LiFeSe2 [I-42d] | GGA-PBEsol (remark: not the ground state) | atomic volume 20.9 Å^3/atom
trigonal NbGe2O6 [P-31m] | MACE-MPA-0 (machine-learned potential) | incompressibility 187 GPa
orthorhombic barium aluminum copper sulfide (BaAlCuS3) [Cmcm] | r²SCAN (remark: doubtful) | m_h* (harmonic average over directions) 1.002 m_0
C14H14N4O4 [P-1] | DD-PBE0 | calculated smallest valence-to-conduction band gap at the same k-point 4.884 eV
ScMnPd2 [P4/mmm] | r²SCAN | net spin moment 0.98 μ_B/atom
rhombohedral ordered In0.25Ga0.75P0.5As0.5 [R3m], under 8 GPa pressure | PET-OMAD-S (machine-learned potential) | atomic volume 20.6 Å^3/atom
tetragonal Zr3NbCN3 [P4/mmm] | r²SCAN | electronic DOS in a window of about ±0.2 eV centered on the Fermi energy 0.352 states/eV per atom
Ti3Au2In [P4/mmm], at 8 GPa | GGA-PBEsol | ΔV/V -5.020 %
triclinic V2O5 (vanadium pentoxide) [P-1] | rVV10 | Hill shear modulus 28.07 GPa | Young's modulus E in the Hill approximation 73.80 GPa | polycrystalline Poisson's ratio ν (Hill average) 0.315 | longitudinal sound velocity v_l (polycrystalline) 5.630 km/s | polycrystalline shear wave velocity 2.928 km/s | Debye characteristic temperature from elastic data 413.0 K
tetragonal ordered Sr0.5Ca0.5SnO3 [P4/mmm] | mBJ | effective mass of electrons 0.27 m_0
orthorhombic Co-Al compound Co5Al6 [Immm] | HSEsol | electronic DOS in a window of about ±0.4 eV centered on the Fermi energy 0.249 states/eV per atom
trigonal In3Ga2BSb6 [P3m1] | rMS-RPBEl | formation enthalpy 0.10 eV/atom
trigonal NbSn2S4Se2 [P3m1] | r2SCAN+D3(BJ) | electronic DOS in a window of about ±0.2 eV centered on the Fermi energy 0.331 states/eV per atom
tetragonal I (iodine) [I4/mmm], under 6 GPa pressure | r2SCAN+D3(BJ) | calculated band-gap energy 0.00 eV [measured: I (Cmce) at ambient pressure: band gap 1.3 eV]
triclinic ordered Zn0.5Hg0.5GeP1.5As0.5 [P1] | r²SCAN | formation enthalpy -0.13 eV/atom
Ba2Ga3Al4Ge [P-4m2], +4.5% biaxial strain in the (001) plane, other dimensions held | r²SCAN | average nearest-neighbor distance 2.892 Å | d_min(Ga–first shell) 2.690 Å | longest Ga–X distance (X = first-shell neighbor) 2.775 Å